Simulation summary

| crystal | symmetry | case | measured | method | cell volume per atom [Å³/atom] |
|---|---|---|---|---|---|
| potassium lanthanum niobium oxide (KLa2NbO6) | C2/m, No. 12 | +3% (010) biaxial strain | - | Hartree-Fock | 17 |
| RhAsSe | P213 | +0.75% biaxial strain in the (111) plane | - | PET-OMAD-S (machine-learned potential) | 17 |
| CdSnSSe | P-6m2 | - | - | r2SCAN | 24 |
| Fr2PI5 | I4mm | - | - | PBE0 | 51 |
| tetragonal BFe2 | - | - | volume 9.24 Å³/atom (diffraction) | PBEsol | 9 |
| Al3As3In2P2 | Imm2, No. 44 | under an applied pressure of 2 GPa | - | CHGNet 0.3.0 (machine-learned potential) | 24 |
| Sn2GeSe3 | P3m1 | -1.6% biaxial strain in the (11-20) plane | - | LDA | 24 |
| AsHgLaO | P4/nmm, No. 129 | - | - | LDA | 20 |